GGA-PBEsol gives Al3InP4 (P-43m) a min. optical phonon freq. at Γ (imag. as negative) of 91.91 cm⁻¹, a one-third of the trace of the high-frequency dielectric tensor of 8.935, a static refractive index n(0) averaged over directions of 2.989 and a birefringence (n_e − n_o) of 0.000.
GGA-PBEsol gives NaLiCr2F8 (Immm) (+2.4% biaxial strain in the (100) plane, other dimensions held) a mean distance to the closest neighbouring atom of 1.944 angstrom, a shortest Cr nearest-neighbour distance of 1.881 angstrom and a longest center-to-vertex distance in the Cr coordination polyhedron of 1.959 angstrom.
MACE-MPA-0 (machine-learned potential) predicts that VNbS₄ (Cmmm) (+2% equibiaxial strain in (001)) has an elastic strain energy of 6.906 meV atom⁻¹ and a mean biaxial stress (tension positive) of 2.833 GPa.
PET-MAD-S 1.6 (machine-learned potential) gives HfTi4CN4 (Imm2) a cell volume per atom of 10.2 Å3/atom.
PET-OMat-S (machine-learned potential) predicts that Ge2SSe (R-3m) has a B_0 of 58 GPa.
GGA-PBE gives tin carbide (P6₃/mmc) (in the TiC lattice) an electronic DOS in a window of about ±0.2 eV centered on the Fermi energy of 0.158 states/eV per atom and a mean magnitude of the group velocity on the Fermi surface of 5.296 10⁵ m/s.
GGA-PBEsol predicts that Mg₂TaSb₃O₁₂ (Cmm2) has a hole conductivity effective mass (directional harmonic mean) of 1.565 mₑ, a VRH shear modulus G of 94.61 GPa, a Young's modulus E in the Hill approximation of 240.4 GPa, a polycrystalline Poisson's ratio ν (Hill average) of 0.271 and a longitudinal acoustic velocity (polycrystalline average) of 6.868 km/s.
Measurements on CdSe (P63mc) find a volume of 28.05 Å³/atom (diffraction). r²SCAN predicts that wurtzite cadmium selenide (P6₃mc) has a cell volume per atom of 28.9 Å3/atom.
GGA-PBE gives Ba₂MgIrO₆ (Fm3̄m) (remark: not the ground state) a calculated density of 7.136 g cm⁻³, a mean distance to the closest neighbouring atom of 2.167 angstrom, an a of 8.176 angstrom and a mean distance between the barium site and the 12 closest atoms of 2.892 angstrom.
Measurements on Ni3TeO6 (R3) find a formation enthalpy of -1265 kJ/mol (powder, 298 K, transpiration vapour pressure). SCAN predicts that nickel orthotellurate (R3) (remark: doubtful: it includes the strain energy of another functional's geometry) has a ΔH_f of -1.32 eV per atom.
GGA-PBEsol predicts that ThBi2 (P4/nmm) (remark: doubtful) has an electronic DOS in a window of about ±0.2 eV centered on the Fermi energy of 0.414 states/eV per atom.
PET-OMat-S (machine-learned potential) predicts that CoNiSi₄ (R3̄m) (-1% equibiaxial strain in (0001)) has a cell volume per atom of 12.8 Å3/atom.
GGA-PBEsol gives Nb₂MoGeSi₅ (Cm) a mean distance between the niobium site and the 10 closest atoms of 2.684 angstrom.
DFT-LDA gives GeSi₄C₄Sn (P3m1) (under 4 GPa) an electronic DOS in a window of about ±0.2 eV centered on the Fermi energy of 0.195 states/eV per atom.
HSE06@PBE predicts that Rb₂LiRhCl₆ (P3̄m1) has a theoretical band gap E_g of 3.39 eV.
PBE+D3 gives GeSSe (P3m1) (+1% uniaxial strain along [1-100]) (remark: without LO-TO splitting) an ω_max(Γ) of 346 cm⁻¹.
vdW-DF-cx predicts that BiIn₃O₆ (R3) (uniaxial [112̄0] strain of +1%) has a theoretical band gap E_g of 1.68 eV.
Measurements on Ru (hcp, P63/mmc) find a density of 12.2 g/cm³ (293 K). GGA-PBEsol predicts that body-centered cubic ruthenium has a calculated density of 12.23 g cm⁻³, a mean distance to the closest neighbouring atom of 2.612 angstrom, an a of 3.017 angstrom and a mean distance between the ruthenium site and the 8 closest atoms of 2.612 angstrom.
SevenNet-0+D3(BJ) (machine-learned potential) gives BiSbSe2Te (R3m) a ΔH_f of -0.29 eV per atom.
PBE+D3(BJ) predicts that In₃P₂As (P3m1) has an elastic stiffness coefficient c33 of 114.9 GPa, an elastic stiffness coefficient c44 of 25.30 GPa, a polycrystalline Poisson's ratio ν (Hill average) of 0.293, an estimated Vickers hardness (empirical correlation) of 4.405 GPa, a longitudinal acoustic velocity (polycrystalline average) of 4.479 km/s and a v_t (polycrystal) of 2.422 km/s.
DFT-LDA predicts that WCrN₂ (P3m1) (in the WMoN₂ lattice) has a net magnetization of 0.41 Bohr magnetons per atom.
r2SCAN+D3(BJ) predicts that B₄N₃P (P6̄m2) has a cell volume per atom of 10.7 Å3/atom.
PBE+D3(BJ) predicts that NbWMo₂Se₈ (Imm2) (+1.5% equibiaxial strain in (010)) has an elastic strain energy of 5.771 meV atom⁻¹ and a mean biaxial stress (tension positive) of 3.089 GPa.
As measured, unstrained ScAlO3 (perovskite, Pnma) has a density of 4.28 g/cm³. GGA-PBEsol gives scandium aluminate (R3c) (-1.6% equibiaxial strain in (0001)) an a of 4.986 angstrom, a length of lattice vector c of 13.34 angstrom, a calculated density of 4.161 g cm⁻³, a mean distance to the closest neighbouring atom of 1.897 angstrom, a shortest O nearest-neighbour distance of 1.862 angstrom and a longest center-to-vertex distance in the O coordination polyhedron of 2.175 angstrom.
r²SCAN gives WMo (Cmme) (+2% equibiaxial strain in (100)) (remark: doubtful) an elastic strain energy of 20.25 meV atom⁻¹.
r²SCAN predicts that WMoN₂ (P3m1) ((0001)-plane biaxial strain: -4.5%, cell clamped out of plane) has an electronic DOS in a window of about ±0.2 eV centered on the Fermi energy of 0.543 states/eV per atom.
GGA-PBEsol gives Ga2PSb (P-4m2) an elastic stiffness coefficient c44 of 47.54 GPa, a polycrystalline Poisson's ratio ν (Hill average) of 0.249, an estimated Vickers hardness (empirical correlation) of 5.868 GPa, a longitudinal acoustic velocity (polycrystalline average) of 4.806 km/s, a v_t (polycrystal) of 2.777 km/s and a Debye temperature (elastic) of 317.9 K.
CHGNet 0.3.0 (machine-learned potential) gives MgZnTe₂ (P3m1) (+0.8% equibiaxial strain in (0001)) a cell volume per atom of 32.1 Å3/atom.
PET-MAD-S 1.6 (machine-learned potential) gives InAlNSb (R3m) a VRH shear modulus G of 24.65 GPa, a Young's modulus E in the Hill approximation of 66.07 GPa, an elastic stiffness coefficient c11 of 101.5 GPa, an elastic stiffness coefficient c12 of 46.99 GPa, an elastic stiffness coefficient c13 of 46.17 GPa and an elastic stiffness coefficient c33 of 144.5 GPa.
GGA-PBE gives CdCuCl₄ (I4̄) a cell volume per atom of 29.1 Å3/atom.
GGA-PBE predicts that NbWCN (P3m1) has a basal-plane resistivity scaling figure of merit (ρ_0λ) of 20.92 10⁻¹⁶ Ω m² and a bulk resistivity × MFP, c direction of 22.05 10⁻¹⁶ Ω m².
GGA-PBEsol predicts that chalcopyrite copper indium diselenide (+2% equibiaxial strain in (001)) has a perpendicular strain ε_⊥ along the (001) normal of -2.692 %.